Computed values

Within LDA, orthorhombic AuNiY₂Mg in Cmmm is found to have a theoretical electronic band gap of 0.00 eV.

cubic scandium mononitride was studied in BLYP, where its V/N equals 11.8 Å³ per atom. In the lab, it shows a volume of 10.94 Å³/atom (diffraction).

Within LDA (VWN)+SOC, CuAu-type BiLi (+2.4% uniaxial strain along [100], other dimensions held) is found to have a DOS within ~0.2 eV of E_F of 0.344 states/eV per atom and an average band velocity magnitude at E_F of 11.00 10⁵ m/s.

Within LDA, trigonal SnHfS₄ in P3̄m1 is found to have a V/N of 21.2 Å³ per atom.